In5PAs3Sb in Imm2 | PBEsol | volume: 28.8 Å^3/atom
MgNb2B6 in #191 | r2SCAN | volume: 9.2 Å^3/atom
InAlTe3 in #36 | rVV10 | volume: 33.6 Å^3/atom
Cr3Si-type Nb3Rh, uniaxial [110] strain of +0.5% | r2SCAN+SOC | volume: 17.1 Å^3/atom [expt.: unstrained Nb3Rh (Pm-3n): volume = 16.73 Å³/atom (diffraction)]